First-principles data

## TaNbO5 (C2/m), -3.6% uniaxial strain along [010], other dimensions held
r2SCAN meta-GGA results
effective mass of electrons: 0.75 m_e

## WMoTe4, sheet, +2.4% biaxial strain in its plane
revTPSS results
effective mass of electrons: 0.37 m_e

## Cu2IrGa (Fm-3m), at 10 GPa
PET-OMAD-S (machine-learned potential) results
V/N: 12.1 A^3/atom

## SnSi₃C₄ (P3m1)
DFT (PBEsol) results
V/N: 11.7 A^3/atom

## lanthanum tritelluride (LaTe₃) (Cmcm), +1% uniaxial strain along [010]
PBE+D3(BJ) results
V/N: 31.4 A^3/atom

## diniobium pentoxide (Nb₂O₅) (I4/mmm)
SevenNet-0+D3(BJ) (machine-learned potential) results
total-energy difference E − E_Cmmm: 141.4 meV atom⁻¹

## NbMo2WSe8 (Pmm2), -0.75% biaxial strain in the (010) plane
GFN1-xTB (tight binding) results
V/N: 18.7 A^3/atom

## Ti₂RuCu (P4mm)
DFT (PBE) results
V/N: 14.7 A^3/atom

## Ta2WMoP4 (Pm)
PET-OMat-S (machine-learned potential) results
minimum optical phonon frequency ω_min at the Γ point (imaginary modes negative): 113.7 1/cm

## Bi₂Te₂Se (R3̄m), -3% biaxial strain in the (0001) plane
PET-OMat-S+D3(BJ) (machine-learned potential) results
V/N: 31.1 A^3/atom

## GeZnO₂ (R3̄m)
DFT (PBE) results
calculated band-gap energy: 0.45 eV

## Sb2Te3, sheet, -1% biaxial strain in its plane
PBE+D3(BJ) results
E_strained − E_unstrained: 1.871 meV atom⁻¹
average in-plane stress σ2D (+ tensile, − compressive): -0.834 N/m

## Sr₂HfSnO₆ (C2/m), -1% biaxial strain in the (001) plane
DFT (PBE) results
longest Hf–neighbour distance in the first coordination sphere: 2.077 Å
out-of-plane strain ε⊥ for the (001) orientation: 0.741 %

## PtCoNi₆ (P4/mmm)
MACE-MPA-0 (machine-learned potential) results
bulk modulus B0: 222 GPa

## lanthanum lutetium oxide (LaLuO₃) (P3m1), +1% uniaxial strain along [0001]
DFT (PBEsol) results
total (electronic + ionic) dielectric constant: 21.5
lab value: unstrained LaLuO3 (perovskite, Pnma): static permittivity 22 (single crystal)

## AsNbSe₄, nanosheet
r2SCAN meta-GGA results
calculated smallest valence-to-conduction band gap at the same k-point: 0.741 eV

## MgSnGe₂Sb₄ (Cm), +3% uniaxial strain along [010], other dimensions held
r2SCAN meta-GGA results
average nearest-neighbor distance ⟨dNN⟩: 2.855 Å
shortest Mg–neighbor distance in the first coordination shell: 2.930 Å
longest Mg–neighbour distance in the first coordination sphere: 3.537 Å

## tripotassium bismuthide (K₃Bi) (Fm3̄m), at 2 GPa
DFT (PBEsol) results
V/N: 34.3 A^3/atom
lab value: K3Bi (P63/mmc) at ambient pressure: volume 45.17 Å³/atom (diffraction)

## cuprite red copper oxide, -1.2% biaxial strain in the (110) plane
MACE-MPA-0 (machine-learned potential) results
E_strained − E_unstrained: 0.527 meV atom⁻¹
average in-plane stress (σxx + σyy)/2 (tensile > 0): -0.519 GPa

## In₆PNAs₄ (Pmm2), +2.4% biaxial strain in the (001) plane
DFT (PBE) results
V/N: 27.2 A^3/atom

## HfSnS₂Te₂, nanosheet, -3% uniaxial strain in its plane, at right angles to a shortest lattice vector
DFT (PBEsol) results
mean density of states in a window of roughly ±0.2 eV centred on EF: 0.272 states/eV per atom
σ2D (uniaxial, tensile positive): -1.600 N/m

## Ti₆CN₅ (P3̄m1)
PET-MAD-S 1.6 (machine-learned potential) results
minimum optical phonon frequency ω_min at the Γ point (imaginary modes negative): 121.2 1/cm

## SnSiTe (P4/nmm)
r²SCAN+rVV10 results
V/N: 24.8 A^3/atom

## Zr₂TaCo₂Si₃ (Cmc2₁), +1.6% biaxial strain in the (001) plane
DFT (PBEsol) results
V/N: 14.9 A^3/atom